First-principles data

β-WB (space group Cmcm), dilute Ni solute | DFT (r2SCAN) | E_sol(Ni_W) 0.17 eV | W-site substitutional solution enthalpy of Ni at solute saturation 1.07 eV | ΔV per Ni-for-W substitution -3.1 Å³ | solute–vacancy binding energy of Ni substituting for W -0.19 eV
CdIn2SnP4 (space group I-42m), (102) surface | DFT (r2SCAN) | ionization potential (IP) 5.4 eV
Ta4C2N (space group R-3m), dilute Yb solute | DFT (r2SCAN) | ΔH_sol(Yb) -1.95 eV | solution enthalpy ΔH_sol of Yb at the solid solubility limit -0.52 eV | misfit volume of Yb 3.2 Å³
Sc5S7 (space group C2/m) | r2SCAN+rVV10, from the elastic constants | longitudinal sound velocity v_l (polycrystalline average) 6.99 km s⁻¹ | polycrystalline transverse sound velocity 3.89 km s⁻¹ | elastic Debye temperature 480 K
Y15TiSe16S16 (space group C2) | DFT (r2SCAN) | V/N 24 A^3/atom
CaSb2Te4 (space group R-3m) | HSE06 with spin-orbit coupling | ΔE_g (smallest vertical gap minus band gap, HSE06 with SOC) 0.00 eV | HSE06 band gap reduction due to spin-orbit coupling 0.36 eV
β-NaFeO2-type CdGeN2 | derived from a search for surface states (r2SCAN) (remark: may differ on a face or cut of like energy) | fraction of the bulk semilocal band gap retained at the surface 60 %
Mg2InSbN4 (space group Pmn21), Zr on In's site | a hydrogen-like model (on r2SCAN's band mass) (remark: a hydrogen-like estimate) | HSE06 donor ionization energy 0.03 eV | deepest defect level from the nearest band edge (HSE06) 0.03 eV
La3Si2O (space group Cmmm) | r2SCAN+rVV10 | compression modulus 82 GPa
La3YO6 (space group Ia-3) | hybrid DFT (HSE06) | V/N 17 A^3/atom
Hg2TeI3 (space group P21/c), (10-2) surface | r2SCAN+rVV10 | semilocal electron affinity χ = E_vac − E_C 4.46 eV | IE (semilocal DFT) 6.47 eV
BiAsSe (space group Pnma) | r2SCAN+rVV10 | V/N 26 A^3/atom
Zn2Sc2O5 (space group R3m) | r2SCAN+rVV10 | computed band gap 3.0 eV
Ca3Ni8Pt (space group R-3m), neutral Pt vacancy | DFT (r2SCAN) | ΔM_tot per vacancy -0.05 μB
Sc3Ni6Zn2 (space group Im-3m) | r2SCAN+rVV10 | shear modulus G 66 GPa | elastic modulus (E) 168 GPa
Sc3HfSi8 (space group Pmm2), (101) surface | DFT (r2SCAN) | surface energy γ 1.5 J/m2
Sc12Al11AsN24 (space group Pm) | hybrid DFT (HSE06) | formation energy per atom -1.5 eV/atom
Cu2ZrSn (space group P6_3/mmc), S at an interstitial site | DFT (r2SCAN) (remark: with the framework broken) | binding energy E_b of one inserted S atom -0.06 eV
Ti63Ga (space group Fmm2) | DFT (r2SCAN) | net magnetization 0.0 μB per atom
OsMo17N36 (space group Cm), (10-1) surface | DFT (r2SCAN) (remark: may be polar) | surface energy γ 2.1 J/m2
Mg8In7WF40 (space group C2) | DFT (r2SCAN) (remark: the magnetic order is undecided) | net magnetization 0.1 μB per atom
(0 1 1)-oriented Pd2PtP surface (space group Pnma) | DFT (r2SCAN) (remark: on (011), S next to Pd, H to Pt) | r2SCAN H2S* dissociation barrier 0.24 eV | r2SCAN transition-state energy for H2S dissociation -0.329 eV
Ga2Te5 (space group C2/m) | r2SCAN+rVV10 | sliding energy barrier 3.65 meV Å⁻² | interlayer sliding barrier (at the harder gap if there are two) 3.65 meV Å⁻²
Zr2Co (space group I4/mcm) | DFT (r2SCAN) | compression modulus 108 GPa [lab value: bulk modulus = 100 GPa (tetragonal CuAl2-type, 303 K, high-pressure synchrotron XRD)]